Calculated properties

GGA-PBE run on PtIr₃GeSi₃ (space group Pm, monoclinic), +2.4% uniaxial strain along [010] finished: computed band gap = 0.00 eV
r²SCAN run on Hf₂ZrRuN₄ (space group Pmmm, orthorhombic), -1.6% biaxial strain in the (001) plane finished: lattice parameter along the a axis = 3.160 Å, lattice constant b = 4.463 Å, c = 6.272 Å, crystal density = 11.36 g/cc, mean nearest-neighbor separation = 2.204 Å, shortest Zr–neighbor distance in the first coordination shell = 2.232 Å
SevenNet-0 (machine-learned potential) run on Pb₂TiSnO₆ (space group P4/mmm, tetragonal) finished: mean atomic volume = 13.3 A^3/atom
PBE0@PBE run on Sn₄Ge₂HfSiO₁₆ (space group Fmmm, orthorhombic) finished: computed band gap = 3.98 eV
GFN1-xTB (tight binding) run on Nb₂Se₅ (space group I4/mmm, tetragonal), at 2 GPa (remark: doubtful: it relaxed to a cell whose proportions differ from the given one's by over 8%) finished: mean atomic volume = 35.9 A^3/atom
GGA-PBEsol run on ordered Mg₀.₂₅Cd₀.₅Zn₀.₂₅Se (space group Cm, monoclinic) finished: m_e* = 0.10 m_e
GGA-PBE run on ordered Sn₀.₅Ge₀.₅Bi₂Te₄, isolated sheet, +3% uniaxial strain in its plane, at right angles to a shortest lattice vector finished: lateral strain ε_lat (in-plane) = -0.611 %
SCAN run on ScV₂N₂Br (space group P6̄m2, hexagonal) finished: computed band gap = 0.00 eV
GGA-PBE run on W2MoS3Se3, sheet finished: lattice parameter along the a axis = 3.254 Å, lattice constant b = 16.87 Å, mean nearest-neighbor separation = 2.455 Å, thickness t measured between outermost atomic centres = 3.434 Å, shortest S–neighbor distance in the first coordination shell = 2.403 Å, longest S bond length in the first coordination shell = 2.427 Å
HSE06@PBE run on BaMgTe₂O₇ (space group Ama2, orthorhombic), +3% uniaxial strain along [100], other dimensions held finished: computed minimum vertical band gap = 3.629 eV
GGA-PBEsol run on VCoSi (space group F4̄3m, cubic) finished: m_e* = 0.33 m_e
GGA-PBE run on HfTi3O8 (space group C222) finished: formation energy per atom = -3.18 eV/atom
GGA-PBEsol run on ordered In₀.₅Al₀.₅N (space group P3m1, trigonal), +3% uniaxial strain along [0001] finished: m_e* = 0.11 m_e
MACE-MPA-0 (machine-learned potential) run on YNb (space group Cm, monoclinic), -3% uniaxial strain along [100] (remark: doubtful: it relaxed to a cell whose proportions differ from the given one's by over 8%) finished: strain-induced change in total energy = 4.303 meV/atom, stress along the uniaxial loading direction (positive for tension) = -1.940 GPa
SCAN run on ReW2O9 (space group P-3m1), -2% uniaxial strain along [11-20] finished: DOS within ~0.4 eV of E_F = 0.140 states/eV per atom, strain-induced change in total energy = 4.330 meV/atom, stress along the uniaxial loading direction (positive for tension) = -4.936 GPa
PET-OMAD-S (machine-learned potential) run on CaCuP (space group P6₃/mmc, hexagonal), +3% uniaxial strain along [0001], other dimensions held finished: lowest q = 0 optical phonon frequency ν_opt (minus sign if imaginary) = 92.71 cm-1
GGA-PBE run on NiZrP₂ (space group P4/nmm, tetragonal) finished: elastic constant C33 = 245.1 GPa, elastic constant C44 = 80.85 GPa, polycrystalline Poisson's ratio ν (Hill average) = 0.279, polycrystalline longitudinal elastic wave velocity v_l = 6.568 km/s, transverse sound velocity v_t of the polycrystalline aggregate = 3.634 km/s, Debye temperature (elastic) = 493.1 K
GGA-PBE run on Al3As2Sb (space group P3m1), -4.5% biaxial strain in the (11-20) plane (remark: without LO-TO splitting) finished: maximum zone-center phonon frequency (no LO-TO splitting) = 386 cm-1
GGA-PBE run on TaSbSe₅ (space group Pm, monoclinic) finished: mean atomic volume = 39.9 A^3/atom
GGA-PBE run on Ca₂CoSi₂O₇ (space group P4̄2₁m, tetragonal), spins alternating (100) planes (remark: doubtful) finished: computed band gap = 1.19 eV
GGA-PBEsol run on ZnSnN2 (space group R3m) finished: mean atomic volume = 13.5 A^3/atom
PET-OMat-S (machine-learned potential) run on Ag6InSn (space group P4/mmm) finished: formation energy per atom = -0.03 eV/atom
HSE06@PBE run on BiSbSe₃, isolated sheet finished: CBM depth below vacuum = 4.69 eV
r²SCAN run on ordered Ge₀.₂₅Si₀.₇₅ (space group P2₁/m, monoclinic) (remark: without LO-TO splitting) finished: maximum zone-center phonon frequency (no LO-TO splitting) = 504 cm-1; vs experimental value: Ge0.25Si0.75 (diamond-type random alloy, Fd-3m): highest zone-centre phonon 502 cm⁻¹ (film, 300 K, Raman scattering)
GGA-PBEsol run on CoPdNi2Si8 (space group Cm), +1.6% biaxial strain in the (001) plane finished: mean atomic volume = 13.7 A^3/atom
r²SCAN run on SnGe₂O₆ (space group C2, monoclinic), -1.2% biaxial strain in the (001) plane finished: m_e* = 0.39 m_e
PET-OMAD-S (machine-learned potential) run on Te (space group Pm-3m), started as R-3m (remark: doubtful: it includes the strain energy of another functional's geometry) finished: total energy with respect to the C2/m structure = 0.41 meV/atom
GGA-PBEsol run on ScBiSb2Te6, sheet, +1% biaxial strain in its plane finished: strain-induced change in total energy = 1.350 meV/atom, mean in-plane 2D stress (positive = tensile) = 0.685 N/m
GGA-PBEsol run on ordered Hf₀.₅Ti₀.₅WO₄ (space group Pmmm, orthorhombic) (remark: doubtful: it includes the strain energy of another functional's geometry) finished: formation energy per atom = -2.49 eV/atom
GW (G0W0 from PBE) run on Li₃As (space group P6₃/mmc, hexagonal) finished: computed minimum vertical band gap = 2.708 eV
GFN1-xTB (tight binding) run on Co₃IrSi₄ (space group R3, rhombohedral) finished: shear modulus (VRH average) = 62.00 GPa, E_VRH = 165.9 GPa, elastic constant C11 = 258.6 GPa, elastic constant C12 = 136.2 GPa, elastic constant C13 = 130.6 GPa, elastic constant C33 = 231.9 GPa
SevenNet-0 (machine-learned potential) run on Nb₄CO₃ (space group Pmmm, orthorhombic) finished: lowest q = 0 optical phonon frequency ν_opt (minus sign if imaginary) = -230.6 cm-1